Within DFT-PBEsol, galena (lead sulphide) is found to have a volume of 26 Å³/atom. In experiments on PbS (Fm-3m), the volume is 25.98 Å³/atom (200 K, diffraction).
Within DFT-PBEsol, Ga2BSbAs2 [P3m1] is found to have a heat of formation of 0.0 eV/atom.